DFT results

r2SCAN meta-GGA run on trigonal BaMg₂Sb₂ (barium magnesium antimonide) (#164) (remark: doubtful: it includes the strain energy of another functional's geometry) finished: formation energy = -0.95 eV/atom
GGA-PBEsol run on BeTe (F-43m), -1% uniaxial strain along [111] finished: hole mass (harmonic mean over directions) = 0.276 m_e, shear modulus (Hill average) = 41.67 GPa, Young's modulus (Hill average) = 102.3 GPa, energy relative to the unstrained cell = 0.923 meV/atom, uniaxial stress, positive in tension = -1.203 GPa
HSE06@PBE run on calcite-type magnesium carbonate, at 9 GPa finished: computed smallest direct gap = 7.665 eV
r2SCAN meta-GGA run on trigonal intermetallic AgCuRu (#156) finished: bulk modulus = 179 GPa
GGA-PBE run on trigonal HfMoC (hafnium molybdenum carbide) (#156) finished: density of states within about 0.2 eV of the Fermi level = 0.652 states/eV per atom, mean Fermi velocity = 2.181 10⁵ m/s
GGA-PBEsol run on PdRh (P4/mmm) finished: longitudinal speed of sound in a polycrystal = 5.576 km/s, transverse speed of sound in a polycrystal = 2.884 km/s, elastic Debye temperature = 398.8 K
PBE0 run on zinc-blende boron phosphide (#216) finished: computed band gap = 2.71 eV [experiment: band gap = 2.1 eV]
GGA-PBEsol run on monoclinic Na₃YLu₂S₆ (sodium yttrium lutetium sulfide) (#12) finished: formation energy = -1.86 eV/atom
GGA-PBEsol run on alpha-gallium(III) nitride, +1.6% biaxial strain in the (11-20) plane (remark: doubtful) finished: strain normal to the (11-20) plane = -0.969 %
WC run on γ-magnesium orthosilicate, +0.8% uniaxial strain along [001] (remark: doubtful) finished: hole mass (harmonic mean over directions) = 5.234 m_e
GGA-PBEsol run on antifluorite magnesium silicide, +1% uniaxial strain along [111] finished: lattice constant a = 6.338 Å, density = 2.001 g/cm³, mean distance to the nearest neighbour = 2.738 Å, shortest distance from Mg to its first shell of neighbours = 2.738 Å, longest distance from Mg to its first shell of neighbours = 2.762 Å, mean transverse strain = -0.175 % [experiment: unstrained Mg2Si (Fm-3m): a = 6.34 Å (300 K); unstrained Mg2Si (cubic, Fm-3m): density = 1.94 g/cm³ (298 K)]
r2SCAN meta-GGA run on B2 AgMg finished: density of states within about 0.4 eV of the Fermi level = 0.268 states/eV per atom